Calculated properties

Crystal, Symmetry, Case, Method, Remark, Calculated energy band gap [eV], expt.
NiFe, P-6m2, "(11-20) surface, slab thickness = 4.9 Å", RPBE, -, 0.00, -
PbSnTe2, P4/mmm, "(110) surface, slab thickness = 12.7 Å", r2SCAN meta-GGA, -, 0.84, -
BiSbSe2Te, R3m, "two-dimensional (2D) nanosheet, 2 monolayers", PBE+D3(BJ), -, 0.58, "bulk BiSbSe2Te (phase not stated): band gap 0.3 eV (single crystal, approximate, bulk gap of topological insulator)"
GeSc2Te4, I-4m2, -, DFT (PBEsol), -, 0.18, -
K2ICl, P4/mmm, -, DFT (PBEsol), -, 4.21, -
In2CS, R3m, "(11-20) surface, slab thickness = 11.5 Å", PBE0, -, 1.51, -
GeSiO4, Cmmm, "(010) surface, slab thickness = 9.2 Å", DFT (PBE), -, 1.69, -
GeSb2Se4, R3m, "sheet, 2 layers", HSE03, "doubtful: the step to a band edge, which was taken from another method's bands, may not hold here", 0.00, -
Rb2KAsCl6, Fm-3m, -, HSE06@PBE, -, 4.38, -
tetragonal PWO, -, "(001) surface, slab thickness = 9.2 Å", DFT (PBE), -, 3.25, bulk PbWO4 (I41/a): band gap 4.7 eV (thermoluminescence and photocurrent)
VNbO4, I41md, "(110) surface, slab thickness = 4.7 Å", DFT (PBEsol), doubtful: the gap is so narrow that the bands may be crossed or inverted, 0.06, -
α-MoO3, Pnma, "sheet, 2 layers", r2SCAN+rVV10, -, 1.97, bulk MoO3 (Pnma): optical gap 3.05 eV
NaLaO2, I41/amd, "(110) surface, 6.8 Å film", HSEsol, -, 3.15, -
Ni2CuZn3, P4/mmm, "(110) surface, 3.8 Å film", DFT (PBEsol), -, 0.00, -
ZnSiSb2, R3m, "(11-20) surface, 10.7 Å film", DFT (PBE), -, 0.00, -
LiI, Fm-3m, "(110) surface, 17.0 Å film", HSE06@PBE, -, 4.68, bulk LiI (Fm-3m): band gap 5.9 eV